Simulation summary

crystal, space group, case, method, remark, result, expt.
ordered Ga0.6Al0.4As0.4Sb0.6, "R3m, rhombohedral", -, GGA-PBE, -, cell parameter a 4.260 Å; c-axis length 52.18 Å; density 4.727 g cm⁻³; average distance from each atom to its closest neighbor 2.575 Å, -
AlLuLa2O6, "C2/m, monoclinic", -, GGA-PBE, -, computed minimum direct energy gap 3.954 eV, -
ilmenite-type zinc metastannate, "R-3, rhombohedral", "biaxially strained by +1.5% in the (0001) plane, cell otherwise fixed", HSE06@PBE, -, computed minimum direct energy gap 3.146 eV, "unstrained ZnSnO3 (R-3): band gap = 3.7 eV (powder, optical absorption)"
CoCu2Ni, Cm, on the lattice of CoPt2Ni, GGA-PBEsol, -, average distance from each atom to its closest neighbor 2.544 Å; average of the 12 shortest interatomic distances from the Cu site 2.647 Å, -
Sn6SSe5, Amm2, -1% biaxial strain in the (001) plane, rev-vdW-DF2, -, distance from Sn to its farthest first-shell neighbor 3.015 Å; out-of-plane strain normal to (001) 0.275 %, -
Ga16Ni7Ti6, "Fm-3m, cubic", -, GGA-PBE, -, N(E) within ~0.4 eV of EF 0.431 states/eV per atom, -
Sn3PbO4, -, "sheet, -0.8% uniaxial strain in its plane, at right angles to a shortest lattice vector", GGA-PBEsol, without LO-TO splitting, highest Γ-point phonon frequency 525 cm-1, -
Ti2LaNaSe6, "P4/mmm, tetragonal", -, GGA-PBEsol, -, formation energy -1.2 eV atom⁻¹, -
rocksalt magnesium oxide, -, -, GW (G₀W₀@PBE), -, computed Eg 7.3 eV, band gap = 7.8 eV (direct)
Cr2YRbO6, "P4/mmm, tetragonal", -3.6% [100] uniaxial strain, GGA-PBE, -, c-axis length 7.510 Å; density 5.583 g cm⁻³; average distance from each atom to its closest neighbor 2.045 Å; minimum first-shell coordination distance d_min of O 1.864 Å; distance from O to its farthest first-shell neighbor 1.996 Å; average lateral strain 1.238 %, -
Co2MnWP2, "Pmn21, orthorhombic", -, MACE-MPA-0 (machine-learned potential), without LO-TO splitting, highest Γ-point phonon frequency 412 cm-1, -
ordered InTe0.5Se0.25S0.25, "P3m1, trigonal", -, HSE06@PBE, -, computed Eg 0.2 eV, -
In4TeSe2S, P3m1, -, PBE+D3(BJ), -, volume per atom 30 Å3/atom, -
TiRuSr2O6, "I4/m, tetragonal", -, GGA-PBE, -, volume per atom 12 Å3/atom, -
Hf2Ba2N3Cl3, "P-4m2, tetragonal", -, PET-MAD-S 1.6 (machine-learned potential), -, lowest optical phonon frequency at Γ (imaginary shown as negative) -105.5 cm-1, -
AlIn5P5As, "P3m1, trigonal", -, r²SCAN, -, computed minimum direct energy gap 0.936 eV, -
aluminum niobate, "Cmmm, orthorhombic", "(010) biaxial strain, ε = +1.6%", MACE-MPA-0 (machine-learned potential), -, volume per atom 11 Å3/atom, -
BiPSeTe2, "R3m, rhombohedral", -, HSE, "doubtful: the step to a band edge, which was taken from another method's bands, may not hold here", computed Eg 0.0 eV, -
ordered Pd2Ge0.25Si0.75, "Pm, monoclinic", -, r²SCAN, -, N(E) within ~0.4 eV of EF 0.192 states/eV per atom, -
MoCo4Ni3, P-4m2, -, GGA-PBE, -, computed Eg 0.0 eV, -
ZnCa4O5, "I4/mmm, tetragonal", -, GGA-PBE, -, volume per atom 13 Å3/atom, -
Ni4CoSi10, "I4/m, tetragonal", shear strain of +1.5% between the [001] and [100] directions, DFT-LDA, -, N(E) within ~0.4 eV of EF 0.223 states/eV per atom; elastic strain energy 1.058 meV atom⁻¹; τ_shear 1.782 GPa, -
ordered Sn0.2Si0.8C, "Cm, monoclinic", +1% [010] uniaxial strain, GGA-PBEsol, -, "hole effective mass mh* harmonically averaged over directions 0.642 m₀; elastic strain energy 1.314 meV atom⁻¹; σ (uniaxial, tension positive) 3.768 GPa", -
ordered Hf0.5Zr0.5S2, -, isolated sheet, WC, -, ionization potential 6.4 eV, -